Cu1 Hf4 Pd1(010) surface (space group Cmmm) | r2SCAN meta-GGA | γ_surf 1.84 J/m^2
Ca8 Mn8 O32 Si7 V1 (space group Cm) | HSE06 hybrid DFT | calculated energy band gap 3.04 eV
Cd1 Cu2 Se4 Si1 (space group Pmn2₁) | r2SCAN meta-GGA | density 5.41 g/cm³ | formation energy with respect to competing phases -3 meV atom⁻¹ | E_coh per atom 3.43 eV/atom
Ba3 Ir2 Zn7 (space group I4/mmm) | r2SCAN meta-GGA | heat of formation -0.31 eV/atom
Hf1 Zr1 (space group P-6m2) | r²SCAN+rVV10 | elongation of the Wulff shape 1.05 | flatness of the equilibrium crystal shape 1 | largest {hkl} Wulff area fraction 38 % | ⟨γ⟩_Wulff 2.129 J/m^2 | formation energy of a 5 nm nanoparticle 0.380 eV/atom | sphericity of the Wulff shape 0.98
cubic strontium titanate | r²SCANh | magnetic moment per atom 0.00 μB/atom
Co1 Ir2 (space group Immm) | r²SCAN, with the LDA for the positron | perfect-crystal positron annihilation lifetime 91 ps
Ag8 Co1 Ge3 Hg4 O16(100) surface (space group C2) | r2SCAN meta-GGA (remark: perhaps lowered by a distortion) | γ_surf 0.57 J/m^2
O28 Sc8 Si7 V1 (space group Cm) | r²SCAN0 | cell volume per atom 11.5 A^3/atom
B11 Mo20 P1 (space group P422), spin-restricted | r2SCAN meta-GGA | heat of formation -0.38 eV/atom
Hf2 N3 Sc2 (space group C2/m), neutral nitrogen vacancy | r2SCAN meta-GGA | ΔM_tot per vacancy 0.00 μ_B
As3 In4 P1 (space group P-43m), nickel interstitial | r²SCAN+rVV10 | effective volume of one added nickel atom 8.4 Å^3 | net cell magnetic moment change ΔM for one added Ni atom 0.00 μ_B
Ag1 P1 S1 (space group Pnma), chlorine interstitial | r²SCAN, against HSE06's band edges | E_C − E_D 0.40 eV | acceptor ionization energy 0.49 eV | deepest defect level measured from the nearest band edge 0.40 eV
triclinic bismuth niobate, antimony interstitial | the study of a defect (r²SCAN, against HSE06's band edges) | ΔH_f of the defect at E_F = E_VBM + E_g/2 in its most favorable growth limit 1.93 eV | midgap interstitial formation energy E_form relative to the elemental phase 1.90 eV
Ca2 Cu3 (space group Cmce) | r2SCAN meta-GGA | magnetic moment per atom 0.00 μB/atom
Na15 Sn4(110) surface (space group I-43d) | r2SCAN meta-GGA | r2SCAN molecular adsorption energy of H₂O -0.84 eV
Al3 Er2 Ga1(01-15) surface (space group R-3m) | r2SCAN meta-GGA | γ_surf 1.39 J/m^2
Pd3B (space group Pnma), (031) surface | r2SCAN meta-GGA | γ_surf 1.50 J/m^2
AlB2-type niobium diboride (space group P6/mmm) | r2SCAN meta-GGA | heat of formation -0.75 eV/atom [experimental value: formation enthalpy = -251.2 kJ/mol (298 K)]
Cu3 S2 Se2 Ta1(110) surface (space group Cmm2) | r2SCAN meta-GGA (remark: may be polar) | γ_surf 0.67 J/m^2
Br4 Nb1 Rb1 S1 (space group C2) | DD-r²SCANH with spin-orbit coupling | DD-r²SCANH direct–fundamental gap difference E_g,dir − E_g 0.12 eV
In3 Sc10 Te3 (space group P-62m) | r2SCAN meta-GGA | magnetic moment per atom 0.00 μB/atom
Rb2 Sn1 Te5 (space group I4/mcm) | r²SCAN+rVV10 | heat of formation -0.66 eV/atom
Zr3O3N2 (space group Cmcm), Bi on Zr's site | the study of a defect (r²SCAN, against HSE06's band edges) | ΔH_f of the defect at E_F = E_VBM + E_g/2 in its most favorable growth limit 4.86 eV
Mg2TiN2 (space group P-3m1) | r²SCAN+rVV10 | magnetic moment per atom 0.00 μB/atom
Ni2 Si3 (space group P6₃/mmc), compare: mixture | RPBE against the same mixture relaxed again | RPBE formation energy with respect to the mixture of competing phases 16 meV atom⁻¹
Cd2 S1 Te1 (space group I-42d) | r²SCAN+rVV10 | cell volume per atom 29.4 A^3/atom
strontium nitride (space group Ia-3) | r²SCANh | magnetic moment per atom 0.00 μB/atom
As1 Sb3 Te6 (space group P2₁/m) | r²SCAN+D4 | sliding energy barrier 18.41 meV/Å^2
O9 Sc1 V3 (space group C2/c) | r²SCAN+U | cell volume per atom 16.5 A^3/atom
MgZn3O4 (space group Cm) | py-sc-fermi, on r²SCAN's energies with HSE06's band edges | Fermi energy E_F above the valence band maximum at 300 K 0.90 eV | log₁₀ of the hole density p (cm⁻³) at 300 K 5.0 | log10 of the dissolved p-type dopant concentration in atoms/cm³ 18.7
Au1 La1 O3 (space group Pbcm) | r2SCAN meta-GGA | cell volume per atom 15.1 A^3/atom [experimental value: volume = 15.02 Å³/atom (diffraction)]